- LiY2RuO6 in C2/m: WC total magnetic moment per atom 0.3 μ_B/atom
- PuGe in Pnma: rVV10 near-Fermi-level density of states (DOS, window half-width ≈ 0.2 eV) 2.623 states/eV per atom, degree of spin polarisation around EF 86.39 %, max. atomic spin moment ms 5.034 μB
- GaBN2 in P3m1, -2% biaxial strain in the (0001) plane: GGA-PBEsol effective mass of electrons 0.40 m0
- SRO (SrRuO3) in Imma: GGA-PBEsol near-Fermi-level density of states (DOS, window half-width ≈ 0.2 eV) 0.476 states/eV per atom, degree of spin polarisation around EF -22.73 %, max. atomic spin moment ms 0.964 μB [measured: SrRuO3 (Pnma): ordered moment = 1.4 μB (for Ru, at a low temperature, by neutron diffraction, on a powder)]